In experiments on VOCl (Pmmn), b = 3.766 Å (powder X-ray Rietveld refinement, on the paper's own axes).
Task: estimate the DFT (PBE) result for vanadium(III) oxide chloride (Pmmn).
Answer: lattice constant b 3.761 Å and lattice constant c 8.993 Å

As measured, ZnSb (Pbca) has a = 6.205, b = 7.746, c = 8.103 Å (orthorhombic ZnSb, 300 K, powder XRD, on the paper's own axes).
Q: What does r2SCAN meta-GGA give for orthorhombic zinc monoantimonide (Pbca)?
A: The lattice constant b is 7.740 Å and the lattice constant c is 8.140 Å.

Q: What does DFT (PBEsol) give for MgFe2O4 (Imma)?
A: The lattice constant b is 5.953 Å and the lattice constant c is 8.200 Å.

Measurements on SnS (Pnma) find a = 11.19, b = 3.98, c = 4.33 Å (295 K, synchrotron powder XRD, on the paper's own axes).
Task: estimate the r2SCAN meta-GGA result for alpha-SnS (Pnma).
Answer: lattice constant b 3.957 Å and lattice constant c 4.553 Å